{"formula": "MoSiN4", "sg": "R3m, rhombohedral", "case": "temperature: 300, grain: 20", "xc": "HSE06", "largest eigenvalue of the κ_l tensor at 300 K (HSE06 + BTE) [W/mK]": 147.86, "isotropic average of κ_l at 300 K in the absence of isotopic disorder (HSE06 Boltzmann transport calculation) [W/mK]": 166.15, "four-phonon scattering fraction for heat-carrying phonons at 300 K (BTE, HSE06) [%]": 1.0, "Λ at κ_cum/κ_L = 0.5 (HSE06 phonon BTE, 300 K) [nm]": 173.3, "lattice thermal conductivity along the a axis at 300 K from the Boltzmann transport equation with HSE06 [W/mK]": 147.86, "lattice thermal conductivity κ_b at 300 K from HSE06 BTE calculations [W/mK]": 147.86}
{"formula": "LiTaSF4", "sg": "P4/nmm, tetragonal", "xc": "r²SCANh", "remark": "without LO-TO splitting", "top zone-centre optical mode [cm⁻¹]": 666}
{"formula": "magnesium aluminum chromium oxide (MgAlCrO4)", "sg": "Imma, orthorhombic", "case": "temperature: 600", "xc": "Boltzmann equation in r²SCAN+U", "remark": "without scattering by spins", "κ_l,avg at T = 600 K from r²SCAN+U [W/mK]": 17.5, "smallest principal value of the lattice thermal conductivity tensor at 600 K from the Boltzmann transport equation with r²SCAN+U [W/mK]": 16.40, "lattice thermal conductivity anisotropy κ_max/κ_min at 600 K (r2SCAN+U, BTE)": 1.11}
{"formula": "Cs2PbCdBr3Cl3", "sg": "R3, rhombohedral", "case": "start: r²SCAN, carriers: both", "xc": "G0W0 from r²SCAN", "G₀W₀ quasiparticle hole mass in the direction of largest mass [m_0]": 0.62, "assured hole DOS mass m_dh from single-shot GW [m_0]": 1.63, "p-type Fermi surface complexity factor N_v*K* from G0W0": 4.4, "assured Fermi surface complexity factor for holes from G0W0": 4.4}
{"formula": "SrAc2H4S2", "sg": "I4/mmm, tetragonal", "xc": "r²SCAN", "net magnetization [Bohr magnetons per atom]": 0.00}
{"formula": "thorium antimonide (Th5Sb3)", "sg": "P4/mmm, tetragonal", "xc": "r²SCAN", "shear modulus [GPa]": 27, "E [GPa]": 73}
{"formula": "Sn2TeS", "sg": "Pmn21", "case": "temperature: 900, bands: hse06", "xc": "Boltzmann transport at a constant relaxation time (r²SCAN's bands fitted to HSE06's, with spin-orbit coupling)", "S (undoped, T = 900 K) [μV K⁻¹]": 80}
{"formula": "Mg3NiSi2O8", "sg": "R-3m", "xc": "r²SCAN+U", "atomic volume [Å³/atom]": 9.3}
{"formula": "Cs4AgPO4", "sg": "P21/c, monoclinic", "xc": "r²SCAN", "theoretical density [g cm⁻³]": 4.62, "decomposition energy ΔE_d (compound minus competing phases) [meV/atom]": 29, "atomization energy per atom [eV atom⁻¹]": 3.88}
{"formula": "intermetallic LiSrAl2", "sg": "Cmcm, orthorhombic", "case": "spin-orbit: if heavy", "xc": "r²SCAN", "r2SCAN resistivity of a square wire of width 8 nm at 300 K, including any spin-orbit correction [μΩ-cm]": 52.4}
{"formula": "copper palladium aluminum oxide (CuPdAl2O4)", "sg": "R-3m, rhombohedral", "case": "(10-17) surface plane", "xc": "r²SCAN", "vacuum work function [eV]": 4.99}
{"formula": "silver metatitanate", "sg": "P63, hexagonal", "xc": "r²SCAN+U", "atomic volume [Å³/atom]": 13.3, "expt.": "Ag2TiO3 (C2/c): volume 13.18 Å³/atom (diffraction)"}
{"formula": "orthorhombic LaInO3", "sg": "Pnma", "xc": "r²SCAN", "net magnetization [Bohr magnetons per atom]": 0.00}
{"formula": "KBa2CrNbReO9", "sg": "P3m1, trigonal", "xc": "r²SCAN", "theoretical density [g cm⁻³]": 6.87, "decomposition energy ΔE_d (compound minus competing phases) [meV/atom]": 38, "atomization energy per atom [eV atom⁻¹]": 5.84, "DOS at the Fermi level [per eV per atom]": 0.19}
{"formula": "Ti3Mo4C7", "sg": "R-3m", "case": "(01-15) surface", "xc": "r²SCAN", "γ_surf [J/m²]": 2.86}
{"formula": "Ra3Sn2O5S2", "sg": "I4/mmm", "xc": "r²SCAN+rVV10", "interband spacing to the next-higher band at the electron band edge [eV]": 2.27, "minimum splitting between the top two valence bands near the VBM [eV]": 0.00, "minimum eigenvalue of the hole effective-mass tensor [m_0]": 0.64, "maximum eigenvalue of the hole effective-mass tensor [m_0]": 40.36, "splitting between the spin-up and spin-down valence band maxima [eV]": 0.00, "splitting between the top two valence bands at the VBM [eV]": 0.01}